Computed values

Fe3Rh (space group No. 129) | DFT-r2SCAN | compression modulus: 190 GPa
copper dichromate (space group No. 15) | r2SCAN+U+rVV10 | formation energy per atom: -1.36 eV/atom
CaY2Zr2C3 (space group P63/mmc) | DFT-r2SCAN | calculated energy band gap: 0.00 eV
Cd2Cu3Ge (111) surface (space group No. 213), slab: large | DFT-r2SCAN | r²SCAN ΔE_ads(H): -0.77 eV
Ag14As (space group C2/m) | DFT-r2SCAN | cell volume per atom: 17.4 A^3/atom
K2Yb7 (space group No. 164) | r2SCAN+rVV10 | site magnetic moment (max.): 0.03 μ_B | saturation magnetization: 0.02 T | magnitude of the spin polarization at the Fermi level: 20 %
N7NaZr5 (space group No. 63) | DFT-r2SCAN | calculated energy band gap: 0.34 eV
zinc-blende boron phosphide | DFT-r2SCAN | modulus of elasticity in shear: 174 GPa | Young's modulus: 389 GPa; vs experiment: shear modulus = 136 GPa, Young's modulus = 324 GPa
tellurite (tellurium dioxide) | r2SCAN+rVV10 | cell volume per atom: 15.5 A^3/atom; vs experiment: volume = 15.36 Å³/atom (diffraction)
Cd3Hf5O13 (space group No. 148) | DFT-r2SCAN | ρ_calc: 8.96 g/cm3 | energy relative to the most stable decomposition products: 105 meV/atom | crystal binding energy relative to isolated atoms: 6.40 eV/atom
Bi2Sb2TeSe5 (space group P2/m) | DFT-HSE06 | calculated energy band gap: 0.71 eV
CaCdMn11Al7Si11O44(AsO4) (space group P1) | r2SCAN+U | cell volume per atom: 10.1 A^3/atom
CsRbSn2P2 (space group P21/m) | DFT-r2SCAN | modulus of elasticity in shear: 12 GPa | Young's modulus: 30 GPa
VZn (001) surface (space group No. 67) | DFT-r2SCAN | vacuum work function: 4.73 eV
Pa2N3F (space group P42/mcm) | SCAN | magnetic moment per atom: 0.00 μB per atom
Br8Li2Sn3 (space group No. 12) | HSEsol | calculated Eg (direct): 3.01 eV | calculated band gap in the presence of spin-orbit coupling: 2.96 eV | ρ_calc: 4.09 g/cm3 | energy relative to the most stable decomposition products: 46 meV/atom